DFT results

orthorhombic Cs2Y2CaMgSe6 (space group Amm2) by r2SCAN0 → computed smallest direct gap 4.459 eV
monoclinic Ba4AsI5 (space group C2/m) by DSH → computed smallest direct gap 3.267 eV
hexagonal dilithium peroxide (space group P63/mmc), +0.8% (10-10) biaxial strain by PBEsol+D3(BJ) → computed smallest direct gap 2.031 eV [experimental value: unstrained LiO (P63/mmc): optical gap 3.0 eV (powder, 295 K, UV/Vis diffuse reflectance)]
cubic Na3SeO4H (space group P-43m) by r²SCAN → computed smallest direct gap 3.371 eV